Computed values

Calculations on In$_3$GaSe$_3$S (P3m1) with optB88-vdW (remark: doubtful: it includes the strain energy of another functional's geometry) yield a formation energy of -0.57 eV per atom.

With rVV10, we obtain for ZrTe$_2$ (Pa$\bar{3}$) a volume of 31.1 Å³ per atom.

Calculations on CuIn2SnO6 (P-6m2) with HSE06 hybrid DFT yield a computed band gap of 0.00 eV.

With DFT (PBEsol), we obtain for CoAg$_2$Cu (Pmm2) (at 12 GPa) a lattice constant a of 2.606 Å, a lattice constant b of 4.338 Å, a lattice constant c of 4.605 Å, a density of 10.79 g/cm³, a mean distance to the nearest neighbour of 2.571 Å and a shortest distance from Co to its first shell of neighbours of 2.576 Å.

Calculations on KLaAu$_4$O$_8$ (I$\bar{4}$) with MACE-MPA-0+D3(BJ) (machine-learned potential) yield an elastic constant C44 of 37.56 GPa, a Poisson's ratio (Hill average) of 0.327, a longitudinal speed of sound in a polycrystal of 3.895 km/s, a transverse speed of sound in a polycrystal of 1.976 km/s and an elastic Debye temperature of 271.6 K.

Calculations on Mg3Sb2 (P-3m1) (-1% biaxial strain in the (10-10) plane) with PW91 yield an energy relative to the unstrained cell of 1.158 meV/atom and a mean in-plane stress, positive in tension of -0.734 GPa.

With SevenNet-0 (machine-learned potential), we obtain for Sn$_3$Ge$_3$Si$_2$ (P3m1) (under biaxial strain of +0.5% in the (11$\bar{2}$0) plane) a volume of 27.5 Å³ per atom.

With HSE06@PBE, we obtain for a 2D sheet of Hf$_2$ZrS$_3$Se$_3$ (uniaxial strain of +2% parallel to the shortest primitive vector, no Poisson relaxation) a computed band gap of 1.70 eV.

Calculations on gray antimony (Sb) with DFT (PBE) yield a volume of 32.1 Å³ per atom. Measurements on it find a volume of 29.96 Å³/atom (4 K, diffraction).

Calculations on Pt$_8$In$_2$Te (P4/mmm) (under biaxial strain of -3% in the (001) plane) with MACE-MPA-0 (machine-learned potential) yield a volume of 17.2 Å³ per atom.

Calculations on MgIn2HfO6 (P-3m1) with MACE-MPA-0 (machine-learned potential) yield a shear modulus (Hill average) of 42.86 GPa, a Young's modulus (Hill average) of 117.4 GPa, an elastic constant C11 of 203.2 GPa, an elastic constant C12 of 115.9 GPa, an elastic constant C13 of 126.6 GPa and an elastic constant C33 of 201.2 GPa.

With DFT (PBEsol), we obtain for FeMnPtNi (Pmmm) a density of states within about 0.4 eV of the Fermi level of 0.914 states/eV per atom and a largest spin moment on one atom of 3.096 μB.

With DFT (PBEsol), we obtain for TaNbS2F4 (P4/mmm) (-3% uniaxial strain along [100], other dimensions held) a mean distance to the nearest neighbour of 2.069 Å, a shortest distance from Nb to its first shell of neighbours of 1.965 Å and a longest distance from Nb to its first shell of neighbours of 2.026 Å.

Calculations on MnFe$_2$Ni$_3$ (P4/mmm) (under biaxial strain of +1% in the (001) plane) with DFT (PBEsol) yield a lattice constant a of 2.477 Å, a lattice constant c of 10.60 Å, a density of 8.748 g/cm³, a mean distance to the nearest neighbour of 2.473 Å, a shortest distance from Fe to its first shell of neighbours of 2.477 Å and a longest distance from Fe to its first shell of neighbours of 2.507 Å.

With DFT (PBEsol), we obtain for t-HfO$_2$ (+3% uniaxial deformation along [001]) (remark: doubtful) a static dielectric constant of 102.8. When unstrained HfO2 (phase not stated) is measured, the static permittivity is 21 (approximate value).

Calculations on InGaAl2N4 (indium gallium aluminum nitride) (Cm) (uniaxial ε_[001] = +4.5%, ε_⊥ = 0) with DFT (PBE) yield an energy relative to the unstrained cell of 21.45 meV/atom and a uniaxial stress, positive in tension of 12.35 GPa.

Calculations on TiO$_2$ (P3$_1$21) (+0.75% uniaxial deformation along [0001]) with GFN1-xTB (tight binding) yield a computed smallest direct gap of 3.188 eV. Experimentally, unstrained TiO2 (anatase, I41/amd) has a smallest direct gap of 3.5 eV.

With DFT (PBEsol), we obtain for Ni$_6$SbTe$_2$ (I4mm) (shear strain of +2.25% between the [001] and [100] directions) a density of states within about 0.2 eV of the Fermi level of 0.706 states/eV per atom, an energy relative to the unstrained cell of 1.365 meV/atom and a shear stress of 1.291 GPa.

With DFT (PBEsol), we obtain for PtNiCo$_2$ (P4mm) (in the PtNiSi$_2$ lattice) a net magnetic moment of 1.15 μB per atom.

With PBE+D3(BJ), we obtain for CdSn$_5$O$_6$ (Cm) (-1.5% uniaxial deformation along [100]) a lattice constant a of 10.16 Å, a lattice constant b of 5.471 Å, a lattice constant c of 7.664 Å, a density of 6.462 g/cm³, a mean distance to the nearest neighbour of 2.201 Å and a shortest distance from O to its first shell of neighbours of 2.147 Å.

With PET-OMAD-S+D3(BJ) (machine-learned potential), we obtain for CdHgSSe (P3m1) an elastic constant C44 of 9.22 GPa, a Poisson's ratio (Hill average) of 0.409, a longitudinal speed of sound in a polycrystal of 3.337 km/s, a transverse speed of sound in a polycrystal of 1.310 km/s and an elastic Debye temperature of 149.5 K.

Calculations on GaAlB$_2$N$_4$ (Amm2) with DFT (PBEsol) yield a lowest optical phonon at the zone centre (negative if imaginary) of 196.7 cm⁻¹, a mean electronic relative permittivity of 5.159 and a long-wavelength refractive index (mean over directions) of 2.271.

With PET-OMat-S (machine-learned potential), we obtain for InGa$_3$Al$_2$N$_6$ (Cm) (under biaxial strain of -3% in the (001) plane) a volume of 11.5 Å³ per atom.

Calculations on Ti$_3$Ta$_2$Nb$_3$C$_4$ (P3m1) (under biaxial strain of +3.6% in the (0001) plane) with DFT (PBEsol) yield a volume of 14.1 Å³ per atom.